{"formula": "AuLaSn(110) slab", "sg": "F-43m, no. 216", "case": "thickness t = 4.9 Å", "xc": "hybrid DFT (HSE06)", "calculated smallest direct gap [eV]": 0.842}
{"formula": "BaFeH8Mg2", "sg": "P-3m1, no. 164", "xc": "hybrid DFT (HSE06)", "calculated smallest direct gap [eV]": 3.686}
{"formula": "IrPTe(010) slab", "sg": "Pca2_1, no. 29", "case": "thickness t = 18.2 Å", "xc": "HISS", "calculated smallest direct gap [eV]": 1.733}
{"formula": "AgSbS2", "sg": "P2/c", "case": "(010) surface, 11.4 Å film", "lab value": "bulk AgSbS2 (miargyrite, monoclinic, Cc): band gap 1.72 eV (powder, diffuse reflectance spectroscopy)", "xc": "HSE12", "calculated smallest direct gap [eV]": 1.875}
{"formula": "PSZr(100) slab", "sg": "P4/nmm, no. 129", "case": "thickness t = 7.1 Å", "xc": "DFT-PBEsol", "remark": "doubtful: the gap is so narrow that the bands may be crossed or inverted", "calculated smallest direct gap [eV]": 0.209}
{"formula": "Cs2AgAuCl6", "sg": "I4/mmm", "xc": "hybrid DFT (HSE06)", "calculated smallest direct gap [eV]": 1.854}
{"formula": "Ag2SSnTe2(100) slab", "sg": "Cmc2_1, no. 36", "case": "thickness t = 19.9 Å", "xc": "r²SCAN+D3(BJ)", "calculated smallest direct gap [eV]": 0.493}
{"formula": "I3K2Rb(11-20) slab", "sg": "P-3m1, no. 164", "case": "thickness t = 12.6 Å", "xc": "HSE03", "calculated smallest direct gap [eV]": 4.138}
{"formula": "Ag3Cl4Li(100) slab", "sg": "I-42m, no. 121", "case": "thickness t = 11.6 Å", "xc": "DFT-PBEsol", "calculated smallest direct gap [eV]": 2.073}
{"formula": "BaBi2Li4", "sg": "R-3m, no. 166", "xc": "DFT-PBEsol", "calculated smallest direct gap [eV]": 0.721}
{"formula": "BaHfSe3", "sg": "Cmcm", "case": "(001) surface, 10.4 Å film", "xc": "DFT (r2SCAN)", "calculated smallest direct gap [eV]": 1.684}
{"formula": "Al3LaO6(001) slab", "sg": "C2/c, no. 15", "case": "thickness t = 5.4 Å", "xc": "hybrid DFT (HSE06)", "calculated smallest direct gap [eV]": 5.080}
{"formula": "ordered WS1.5Te0.5", "sg": "Cm, no. 8", "xc": "rVV10", "calculated smallest direct gap [eV]": 1.308}
{"formula": "Mg2BiN", "sg": "R-3m", "case": "(11-20) surface, 6.6 Å film", "xc": "DFT (r2SCAN)", "calculated smallest direct gap [eV]": 0.339}
{"formula": "Lu2S2Te", "sg": "Immm, no. 71", "xc": "DFT-PBEsol", "calculated smallest direct gap [eV]": 1.910}
{"formula": "BaSn2Te3(010) slab", "sg": "P-1, no. 2", "case": "thickness t = 20.9 Å", "xc": "DFT (r2SCAN)", "calculated smallest direct gap [eV]": 0.687}
{"formula": "CdF4Rb2(001) slab", "sg": "I4/mmm, no. 139", "case": "thickness t = 6.9 Å", "xc": "hybrid DFT (HSE06)", "calculated smallest direct gap [eV]": 6.645}
{"formula": "B2NiW2(010) slab", "sg": "Immm, no. 71", "case": "thickness t = 4.5 Å", "xc": "HSE12s", "remark": "doubtful", "calculated smallest direct gap [eV]": 0.620}
{"formula": "SnTe4Y4(010) slab", "sg": "C2/m, no. 12", "case": "thickness t = 4.3 Å", "xc": "DFT-PBEsol", "calculated smallest direct gap [eV]": 0.331}
{"formula": "CsGaHg2Se4", "case": "(001) thin film, film thickness ~9 Å, plane indexed on the ordered lattice, Cd replacing the outermost Hg atoms", "xc": "hybrid DFT (HSE06)", "calculated smallest direct gap [eV]": 2.643}
{"formula": "Ca2LaO6Sb", "sg": "P2_1/c, no. 14", "xc": "hybrid DFT (HSE06)", "calculated smallest direct gap [eV]": 5.839}
{"formula": "O3RuY(100) slab", "sg": "Pnma, no. 62", "case": "thickness t = 5.8 Å", "lab value": "bulk O3RuY (Pnma): band gap 0.07 eV (temperature dependence of resistivity)", "xc": "vdW-DF-C09", "remark": "doubtful: the gap is so narrow that the bands may be crossed or inverted", "calculated smallest direct gap [eV]": 0.113}
{"formula": "Ir2S3", "sg": "Pbcn", "case": "(010) surface, 9.0 Å film", "xc": "mBEEF", "remark": "doubtful: the gap is so narrow that the bands may be crossed or inverted", "calculated smallest direct gap [eV]": 0.248}
{"formula": "Sr2InNbO6", "sg": "P21/c", "case": "(010) surface, 8.6 Å film", "xc": "HISS", "calculated smallest direct gap [eV]": 4.721}